Computed values

vdW-DF-cx predicts that MoTiTe4 (P4/mmm) (under biaxial strain of +1.5% in the (001) plane) has a net magnetic moment μ of 0.4 Bohr magnetons per atom.
DFT (PBE) gives Ti3Ag (Pm-3m) (-2% biaxial strain in the (001) plane) (remark: doubtful) a net magnetic moment μ of 0.2 Bohr magnetons per atom.
DFT (PBEsol) gives Rb2MnTe2 (Ibam) (P = 8 GPa) a net magnetic moment μ of 1.0 Bohr magnetons per atom.
DFT (PBEsol) gives FeMoPBi (P3m1) (+2.25% shear, axes [0001] and [1-100]) a net magnetic moment μ of 0.3 Bohr magnetons per atom.
DFT (PBE) predicts that PtCo3SiS2 (R-3m) (P = 10 GPa) has a net magnetic moment μ of 0.3 Bohr magnetons per atom.
PBE+rVV10L gives potassium hexafluorocobaltate(III) (Fm-3m) a net magnetic moment μ of 0.4 Bohr magnetons per atom.
WC predicts that Fe3GaB (Pm-3m) (AFM, alternating (111) planes) has a net magnetic moment μ of 0.0 Bohr magnetons per atom.
DFT (PBEsol) gives TiMn2 (P6_3/mmc) (under biaxial strain of -2.4% in the (0001) plane) a net magnetic moment μ of 0.0 Bohr magnetons per atom.
r2SCAN meta-GGA predicts that NaAg3Fe4F12 (Pm) has a net magnetic moment μ of 0.0 Bohr magnetons per atom.
DFT-LDA gives CrMnO4 (Cmmm) (P = 10 GPa) a net magnetic moment μ of 0.1 Bohr magnetons per atom. Measurements on Mn0.5Cr0.5O2 (alloy, orthorhombically distorted rutile, CaCl2 type, Pnnm) at ambient pressure find a saturation moment per atom of 0.107 μB.
optB88-vdW predicts that MnAs (P63/mmc) (started as wurtzite) (remark: not the ground state) has a net magnetic moment μ of 1.7 Bohr magnetons per atom. In experiments on MnAs (P63/mmc), the saturation moment per atom is 1.7 μB (NiAs type).
AM05 predicts that Mn2Se3 (R-3c) (on the lattice of Mn2S3) has a net magnetic moment μ of 0.0 Bohr magnetons per atom.
LDA (VWN) gives La2RuAlO6 (R-3) (-1.5% strain along [0001], no Poisson relaxation) a net magnetic moment μ of 0.1 Bohr magnetons per atom.
DFT (PBE) predicts that Cu3Au-type MnNi3 ((001) plane strained biaxially by -2.25%, remaining dimensions unchanged) has a net magnetic moment μ of 1.2 Bohr magnetons per atom. Experiment gives unstrained MnNi3 (Cu3Au type, Pm-3m) a saturation moment per atom of 1.1 μB (0 K, ordered state).
DFT (PBEsol) predicts that Fe9CoPd2 (P4/mmm) (under biaxial strain of -0.75% in the (001) plane) has a net magnetic moment μ of 2.2 Bohr magnetons per atom.
PBE+U gives K3MgFe2F9 (Cmmm) a net magnetic moment μ of 0.0 Bohr magnetons per atom.
r2SCAN meta-GGA gives TiVO4 (Pmc21) a net magnetic moment μ of 0.2 Bohr magnetons per atom.
r2SCAN meta-GGA predicts that lithium nickel oxide (P4/mmm) has a net magnetic moment μ of 0.4 Bohr magnetons per atom.
DFT (PBE) predicts that CdMn5S6 (C2/m) (remark: not the ground state) has a net magnetic moment μ of 1.9 Bohr magnetons per atom.
r2SCAN meta-GGA gives Na2CoSnO4 (C2/m) (under biaxial strain of +1% in the (001) plane) a net magnetic moment μ of 0.4 Bohr magnetons per atom.
DFT (PBEsol) predicts that CrCoBr4 (Cmmm) has a net magnetic moment μ of 0.2 Bohr magnetons per atom.
DFT (PBEsol) predicts that NbMnPb (P-62m) (keeping the NbMnGe lattice) has a net magnetic moment μ of 0.2 Bohr magnetons per atom.
RPBE+U gives HfVO4 (I-4m2) a net magnetic moment μ of 0.2 Bohr magnetons per atom.
PBE+U gives GdWFe11 (Imm2) a net magnetic moment μ of 1.1 Bohr magnetons per atom.
r2SCAN+rVV10 predicts that WVSe4 (P2_1/c) (AFM, alternating (001) planes) has a net magnetic moment μ of 0.0 Bohr magnetons per atom.
PW91+U gives MnNiF4 (Cmmm) a net magnetic moment μ of 0.5 Bohr magnetons per atom.
DFT (PBE) gives half-Heusler NiMnSb (F-43m) a net magnetic moment μ of 1.3 Bohr magnetons per atom. Measurements on NiMnSb (F-43m) find a saturation moment per atom of 1.31 μB (cubic, low temperature).
DFT (PBE) gives La2YTiO6 (P3m1) a net magnetic moment μ of 0.1 Bohr magnetons per atom.
DFT (PBEsol) gives TmZrSb (I4/mmm) (+3.6% strain along [110], no Poisson relaxation) a net magnetic moment μ of 0.4 Bohr magnetons per atom.
DFT (PBE) predicts that ordered Sr0.5Ca0.5Co2As2 (C2/m) has a net magnetic moment μ of 0.2 Bohr magnetons per atom.
LAK gives VFeCoGe (F-43m) (uniaxially strained by -0.75% along [111]) (remark: doubtful) a net magnetic moment μ of 0.5 Bohr magnetons per atom. Experimentally, unstrained VFeCoGe (alloy, Im-3m) has a saturation moment per atom of 0.4481 μB (100 K, magnetization isotherm to 3 T).
DFT (PBE) gives Li2Ni3SbO8 (R-3m) (+4.5% biaxial strain in the (0001) plane) a net magnetic moment μ of 0.2 Bohr magnetons per atom.